YCo2Al3 [Imma] by DFT (r2SCAN) -> saturation magnetization 0.33 T, spin polarization of the density of states at the Fermi level -27 %
Hf6PdCu [I4/mmm] by DFT (r2SCAN) -> interband ε2 at 0.5 eV 90, interband ε2 at 0.75 eV 55, interband ε2 at 1 eV 36, interband ε2 at 1.25 eV 35, interband ε2 at 1.5 eV 37, interband ε2 at 2 eV 25
Mg5Al9 [R-3m] by DFT (r2SCAN) -> heat of formation 0.04 eV per atom
UCoGe [P63/mmc] by DFT (r2SCAN) -> g(EF) 0.47 per eV per atom
Cs3TcN3 [C2/m] by r2SCAN + SOC -> spin-splitting energy ΔE (VB) 0.00 meV, spin-splitting parameter α of the valence band 0.00 eV Å, spin splitting ΔCB 0.00 meV, conduction-band spin-splitting constant α 0.00 eV Å
ScCr6P4 [P-6m2] by DFT (r2SCAN) -> Sc 3d PDOS at EF (states/eV/Sc atom) 0.40, Cr 3d PDOS at EF (states/eV/Cr atom) 0.40, P 3p PDOS at EF (states/eV/P atom) 0.086
BaAg5In7 [Imm2] by DFT (r2SCAN) -> barium electric field gradient (Vzz) 1.66 ×10²¹ V/m², EFG asymmetry (Ba) 0.76, absolute value of eQV_zz/h at the barium nucleus 9.48 MHz, position of the highest-frequency peak in the barium NQR spectrum 5.17 MHz
NaLi3Ge2 [Pnma] by DFT (r2SCAN) -> interband ε2 at 0.5 eV 4.2, interband ε2 at 0.75 eV 1.2, interband ε2 at 1 eV 8.3, interband ε2 at 1.25 eV 17, interband ε2 at 1.5 eV 8.7, interband ε2 at 2 eV 5.1
C12H11FO4S [P-1] by r2SCAN+rVV10 -> NN C–H separation 1.08 Å, NN C–O separation 1.21 Å, dNN(C–C) 1.36 Å, NN C–F separation 1.36 Å, NN O–S separation 1.51 Å
thortveitite-type scandium digermanate by DFT (r2SCAN) -> C44 75.9 GPa, C55 70.1 GPa, C66 59.1 GPa, C15 5.2 GPa, C25 28.1 GPa, C35 7.4 GPa
Zn2MnN3 [Cmc2_1] by DFT (r2SCAN) -> energy above the hull (EAH) 40 meV atom⁻¹, E_coh 3.60 eV per atom, ρ_calc 5.64 g/cm³
Sc2CuIn [Fm-3m] by DFT (r2SCAN) -> CIE 1976 lightness 73, color coordinate a* 1, b* 7, chroma C* 7
Co3(C4O4)2(OH)2 [C2/m] by DFT (r2SCAN) -> mean Bader basin volume V_Bader of Co 9.1 Å^3, mean Bader basin volume V_Bader of H 3.4 Å^3, mean Bader basin volume V_Bader of C 8.1 Å^3, mean Bader basin volume V_Bader of O 15.0 Å^3
NiIrSbO6 [P42nm] by r2SCAN+U -> m* of holes parallel to the (001) plane 6.9 mₑ, hole effective mass along [001] 6.4 mₑ
KW2O5(AsO4) [P212121] by DFT (r2SCAN) -> electron DOS effective mass 3.5 mₑ, effective conduction band density of states (300 K) 1.7e+20 per cm³, ΔE to next CB 0.00 eV, hole effective mass mh* 4.4 mₑ, m*_DOS,h 5.1 mₑ, NV (300 K) 2.9e+20 per cm³
MoIr2 [Cmcm] by DFT (r2SCAN) -> heat of formation -0.35 eV per atom
C2H3ClCuN [Pnma] by r2SCAN+rVV10 -> mean Bader basin volume V_Bader of Cu 13.5 Å^3, mean Bader basin volume V_Bader of C 10.1 Å^3, mean Bader basin volume V_Bader of N 19.5 Å^3, mean Bader basin volume V_Bader of H 5.3 Å^3, mean Bader basin volume V_Bader of Cl 27.2 Å^3
HfTe6Cl6 [Pbcm] by r2SCAN+rVV10 -> electron DOS effective mass 5.7 mₑ, effective conduction band density of states (300 K) 3.4e+20 per cm³, ΔE to next CB 0.00 eV, hole effective mass mh* 2.1 mₑ, m*_DOS,h 4.3 mₑ, NV (300 K) 2.3e+20 per cm³
KCdBr2F [P2_1/m] by r2SCAN + SOC -> spin-splitting energy ΔE (VB) 0.00 meV, spin-splitting parameter α of the valence band 0.00 eV Å, spin splitting ΔCB 0.00 meV, conduction-band spin-splitting constant α 0.00 eV Å
RbFeH4 [C2/m] by DFT (r2SCAN) -> rubidium electric field gradient (Vzz) 4.24 ×10²¹ V/m², EFG asymmetry (Rb) 0.09, absolute value of eQV_zz/h at the rubidium nucleus 13.7 MHz, position of the highest-frequency peak in the rubidium NQR spectrum 6.85 MHz, iron electric field gradient (Vzz) 7.75 ×10²¹ V/m², EFG asymmetry (Fe) 0.63
Ba3MgGe2O8 [P-3] by r2SCAN shifted to the HSE06 gap -> n∞ 1.82, ion-clamped dielectric constant 3.32, real part of the complex refractive index at 589 nm 1.85, birefringence in the long-wavelength limit 0.032, birefringence Δn at 589 nm 0.034, V-number 49
LaOS [Cmce] by r2SCAN + SOC -> r2SCAN gap with SOC 1.83 eV [experiment: band gap = 2.56 eV (powder, diffuse reflectance)]
RbNaAgP [P2_1/m] by r2SCAN+rVV10 -> effective mass of electrons 0.29 mₑ
Nb2AuGa3 [P6_3/mmc] by DFT (r2SCAN) -> 4p-projected electron count per Ga site in the occupied bands 2.3, gallium 4p band centre (filled states only, Fermi level at zero) -4.54 eV
C28H22N8O6 [P-1] by r2SCAN+rVV10 -> 2p-projected electron count per C site in the occupied bands 2.7, centroid of the occupied C 2p PDOS (E_VBM = 0) -4.87 eV, 1s-projected electron count per H site in the occupied bands 0.7, centroid of the occupied H 1s PDOS (E_VBM = 0) -5.46 eV, 2p-projected electron count per O site in the occupied bands 4.6, centroid of the occupied O 2p PDOS (E_VBM = 0) -4.09 eV
Zr4In5Al2 [P2/m] by DFT (r2SCAN) -> net magnetic moment μ 0.02 Bohr magnetons per atom
CaCdSiO4 [Pnma] by r2SCAN shifted to the HSE06 gap -> n∞ 1.73, ion-clamped dielectric constant 2.99, real part of the complex refractive index at 589 nm 1.75, birefringence in the long-wavelength limit 0.027, birefringence Δn at 589 nm 0.028, V-number 49
CsPbTaO4 [P2_1/m] by r2SCAN+rVV10 -> cesium electric field gradient (Vzz) -9.61 ×10²¹ V/m², EFG asymmetry (Cs) 0.70, absolute value of eQV_zz/h at the cesium nucleus 0.797 MHz, position of the highest-frequency peak in the cesium NQR spectrum 0.162 MHz, lead electric field gradient (Vzz) -31.9 ×10²¹ V/m², EFG asymmetry (Pb) 0.39
ErIrSn [P-62m] by DFT (r2SCAN) -> tin electric field gradient (Vzz) 4.61 ×10²¹ V/m², EFG asymmetry (Sn) 0.93
SrMn2P2 [I4/mmm] by DFT (r2SCAN) -> mean Bader basin volume V_Bader of Sr 19.5 Å^3, mean Bader basin volume V_Bader of Mn 12.6 Å^3, mean Bader basin volume V_Bader of P 27.0 Å^3
C2H6BaN8O4 [C2/c] by r2SCAN+rVV10 -> energy spacing of the two uppermost valence bands 0.00 eV
Cs2SbI5 [I4mm] by r2SCAN+rVV10 -> centroid of the occupied I 5p PDOS (E_VBM = 0) -1.39 eV